Simulation summary

We ran DFT-r2SCAN on Lu2Zn4HfO4S5 (space group I-4m2) and found that its cell volume per atom is 17.3 Å³/atom.
We ran r2SCANh on Sr3Be5ZnAs6 (space group P31m) and found that its cell volume per atom is 19.6 Å³/atom.
When Ba3IF5 (space group P4/nmm) is calculated with DFT-r2SCAN, the cell volume per atom is 23.4 Å³/atom.
We ran MS2 on SrO2 (space group I4/mmm) and found that its cell volume per atom is 14.0 Å³/atom. Measurements on SrO2 (I4/mmm) find a volume of 13.76 Å³/atom (diffraction).
When Sr4Sn12GeO15 (space group P3) is calculated with DFT-HSE06, the cell volume per atom is 20.0 Å³/atom.
We ran r2SCAN+rVV10 on In2TeSe2 (space group C2) and found that its cell volume per atom is 27.7 Å³/atom.
When Ga2SeS2 (space group P-3m1) is calculated with r2SCAN+rVV10, the cell volume per atom is 21.5 Å³/atom.
We ran DFT-r2SCAN on BaNbCN (space group Cmce) and found that its cell volume per atom is 20.0 Å³/atom.
When D019 YAl3 is calculated with DFT-r2SCAN, the cell volume per atom is 19.7 Å³/atom.
We ran DFT-r2SCAN on MnRh2Ir2Ga3 (space group F-43m) and found that its cell volume per atom is 13.7 Å³/atom.
When KHf5Se8 (space group C2/m) is calculated with DFT-r2SCAN, the cell volume per atom is 24.1 Å³/atom.
We ran DFT-r2SCAN on kagome Fe3Sn2 and found that its cell volume per atom is 16.4 Å³/atom.
We ran DFT-r2SCAN on YNb3O6 (space group Cmc21) and found that its cell volume per atom is 12.9 Å³/atom.
We ran DFT-HSE06 on Ag24(CO4)(AsO4)6(SO4) (space group R3) and found that its cell volume per atom is 14.6 Å³/atom.
When TaS2 (space group P-6c2) is calculated with optB88-vdW, the cell volume per atom is 20.4 Å³/atom. Experimentally, TaS2 (Fmm2) has a volume of 35.06 Å³/atom (diffraction).
We ran DFT-r2SCAN on Mg2PdO4 (space group P1) and found that its cell volume per atom is 10.9 Å³/atom.
When Zn5In4As4Te5 (space group Cmc21) is calculated with r2SCAN+rVV10, the cell volume per atom is 28.1 Å³/atom.
We ran vdW-DF3-opt2 on AlGeTe (space group R-3m) and found that its cell volume per atom is 28.3 Å³/atom.
When Gd5Rh11 (space group F-43m) is calculated with DFT-r2SCAN, the cell volume per atom is 17.6 Å³/atom.
When MnNi2 (space group Immm) is calculated with DFT-r2SCAN, the cell volume per atom is 11.4 Å³/atom.
When Li12Al13O26 (space group R-3) is calculated with DFT-r2SCAN, the cell volume per atom is 8.2 Å³/atom.
When TaSeBr (space group Pmn21) is calculated with vdW-DF-cx, the cell volume per atom is 23.1 Å³/atom.
We ran DFT-HSE06 on Li2SrSiO4 (space group P3121) and found that its cell volume per atom is 11.3 Å³/atom.
We ran r2SCAN+rVV10 on AlSb (space group P42/mnm) and found that its cell volume per atom is 30.7 Å³/atom. Measurements on AlSb (F-43m) find a volume of 28.86 Å³/atom (diffraction).
We ran DFT-HSE06 on In3TaO7 (space group C2221) and found that its cell volume per atom is 12.5 Å³/atom.
We ran DFT-r2SCAN on CuBO2 (space group I-42d) and found that its cell volume per atom is 8.0 Å³/atom.
We ran r2SCAN+rVV10 on Ba3Ni2Ge2S3 (space group I4/mmm) and found that its cell volume per atom is 24.2 Å³/atom.
We ran r2SCAN+rVV10 on Th2CAs (space group P63/mmc) and found that its cell volume per atom is 23.2 Å³/atom.
We ran DFT-r2SCAN on SrAgTiTaO6 (space group R3) and found that its cell volume per atom is 12.1 Å³/atom.
When Na4Mn11O24 (space group C2/m) is calculated with r2SCAN+U, the cell volume per atom is 12.2 Å³/atom.
We ran r2SCAN+rVV10 on NaTl4In5Se10 (space group I4/m) and found that its cell volume per atom is 27.3 Å³/atom.
We ran r2SCAN+rVV10 on MoGa6Al7Sb6As7N (space group R3) and found that its cell volume per atom is 24.0 Å³/atom.